Calculated properties

| Compound | Symmetry | Theory | Result | measured |
|---|---|---|---|---|
| geikielite (MgTiO3) | - | PBE0 | ε(0) 18 | static permittivity = 17 |
| BiTeCl | P63mc | vdW-DF-cx | calculated min. direct gap 1.24 eV | band gap = 0.77 eV (an absorption edge that doping may raise slightly, at 5 K, by infrared transmission, on thin flakes) |
| monoclinic Nd2Ti2O7 | P21 | BLYP | lattice parameter a 7.729 Å; unit-cell edge length b 5.601 Å; c-axis length 13.569 Å; beta 98.33 degrees | a = 7.67, b = 5.46, c = 12.99 Å (on the paper's own axes) |
| bcc Cr | - | AM05 | compression modulus 283 GPa | bulk modulus = 160 GPa (298 K) |